Simulation summary

Task: estimate the HSE06@PBE result for WMoO6 in P4/n.
Answer: calculated band-gap energy 2.51 eV

Experiment gives In0.5Ga1.5O3 (alloy, monoclinic beta-Ga2O3 type (dominant), C2/m) a band gap of 4.55 eV (film).
Q: What does PBE give for InGa3O6 in No. 8?
A: The calculated band-gap energy is 1.63 eV.

Task: estimate the PBE result for Sn2BiNaO6 in No. 146 (under 4 GPa pressure).
Answer: calculated band-gap energy 2.28 eV

Q: What does PBEsol give for Sc2CuS3Se in P-6m2?
A: The calculated band-gap energy is 0.00 eV.

Task: estimate the PBE result for HfSSe in No. 10 ((100) biaxial strain, ε_∥ = +2.25%, ε_⊥ = 0).
Answer: calculated band-gap energy 0.64 eV

Q: What does PBEsol give for PtKRbI6 in No. 216 (+0.75% [111] uniaxial strain)?
A: The calculated band-gap energy is 0.21 eV.

Task: estimate the PBEsol result for Pd2Pt2GeSi3 in No. 6 ((001) plane strained biaxially by -0.8%).
Answer: calculated band-gap energy 0.00 eV

Q: What does HSE06@PBE give for InAgCa2O4 in No. 123?
A: The calculated band-gap energy is 2.60 eV.

Q: What does HSE06 give for Na3BiSe3 in P213?
A: The calculated band-gap energy is 2.55 eV.

Q: What does PBE0@PBE give for W2TeO9 in Cmmm (+3% shear strain between [001] and [010])?
A: The calculated band-gap energy is 2.87 eV.

Task: estimate the HSE06@PBE result for Ge2ZrHfO6 in Pmm2.
Answer: calculated band-gap energy 2.42 eV

Task: estimate the PBEsol result for InAu2 in No. 139 (in the unit cell of Au2Al).
Answer: calculated band-gap energy 0.00 eV

Q: What does HSEsol give for Bi4AsTe4I in No. 12 ((100) plane strained biaxially by +1%) (remark: doubtful: the step to a band edge, which was taken from another method's bands, may not hold here)?
A: The calculated band-gap energy is 0.00 eV.

Experimentally, SnSSe (alloy, P-3m1) has a band gap of 1.59 eV (nanostructure, diffuse reflectance).
Task: estimate the HSE06@PBE result for Janus SnSSe in P3m1.
Answer: calculated band-gap energy 1.46 eV

Q: What does r2SCAN+D3(BJ) give for Al3P2As in No. 8 (in the unit cell of Ga3P2As)?
A: The calculated band-gap energy is 2.16 eV.

Measurements on HfS2 (P-3m1) find a band gap of 1.96 eV.
Task: estimate the revPBE result for 1T-hafnium disulfide.
Answer: calculated band-gap energy 0.89 eV